Simulation summary

InGa$_5$Se$_6$, 2D form by PBE+D3(BJ) (remark: doubtful) -> electron affinity 3.79 eV
BiTaTe$_4$(100) slab [Pmn2$_1$, no. 31], 5.8 Å slab by PBEsol -> electron affinity 4.47 eV
HfZrP2Cl2, sheet by PBE -> electron affinity 4.62 eV
Lu$_2$YN$_3$(010) slab [Immm, no. 71], 9.6 Å slab by PBE -> electron affinity 3.03 eV
B1 BaS(110) slab, 11.2 Å slab by PBE+D3(BJ) -> electron affinity 2.07 eV; vs measured: BaS (cubic, Fm-3m): electron affinity 0.84 eV (800 K)
MoSeTe [P3m1], sheet, 4 layers by optB88-vdW (remark: doubtful: the k-points may have missed a band edge, or a crossing of bands) -> electron affinity 4.25 eV
In$_2$AlP$_3$(010) slab [Cc, no. 9], 6.1 Å slab by PBEsol -> electron affinity 4.88 eV
chalcopyrite CuGaSe$_2$(110) slab, 5.9 Å slab by PBE -> electron affinity 4.58 eV; vs measured: CuGaSe2 (I-42d): electron affinity 4 eV
Ge$_2$Al$_2$S$_5$ [P-3m1, no. 164], 2D form, 1L nanosheet by r2SCAN -> electron affinity 5.38 eV
In$_2$AlAs$_3$(100) slab [I-4m2, no. 119], 6.4 Å slab by PBE0@PBE -> electron affinity 4.09 eV
CsCl-type KCl(110) slab, 10.6 Å slab by LDA -> electron affinity 1.65 eV; vs measured: KCl (Fm-3m): electron affinity 0.6 eV (published photoelectric threshold minus luminescence-excitation gap)
corundum-type In$_2$O$_3$(0001) slab [R-3c, no. 167], 12.1 Å slab by PBEsol -> electron affinity 5.11 eV; vs measured: In2O3 (Ia-3): electron affinity 4.5 eV
Bi$_2$O$_2$Se(100) slab [I4/mmm, no. 139], 3.9 Å slab by HSE06 -> electron affinity 3.27 eV
BaTa2O6 [Pbam], (100) surface, 9.1 Å film by PBEsol -> electron affinity 3.12 eV
BAlN$_2$(010) slab [Pmn2$_1$, no. 31], 10.1 Å slab by RPBE -> electron affinity 4.53 eV
rhombohedral MoS$_2$, 2D form, 4 ML by r2SCAN+rVV10 (remark: doubtful) -> electron affinity 4.37 eV; vs measured: MoS2 (P63/mmc): electron affinity 4 eV
LaLuS3 [P21/m], (100) surface, 13.7 Å film by PBE -> electron affinity 3.39 eV
phenacite-type Ge$_3$N$_4$(0001) slab, 6.2 Å slab by PBE -> electron affinity 5.12 eV
BeZnSe$_2$(11-20) slab [P3m1, no. 156], 5.8 Å slab by RPBE -> electron affinity 2.99 eV
PbCdSeTe(11-20) slab [R3m, no. 160], 6.5 Å slab by HSE06@PBE -> electron affinity 3.15 eV
2H-WTe2 [P63/mmc], sheet, 2 layers by PBE -> electron affinity 3.59 eV
TiSiC2 [P3m1], (11-20) surface, 9.7 Å film by RPBE -> electron affinity 3.12 eV
GaSb(110) slab, 4.3 Å slab by HSE06 -> electron affinity 3.58 eV; vs measured: electron affinity 4.06 eV (single crystal, (110) face, photoelectric threshold minus gap)
AlN(11-20) slab, 4.7 Å slab by PBE -> electron affinity 3.34 eV; vs measured: AlN (P63mc): electron affinity 1.9 eV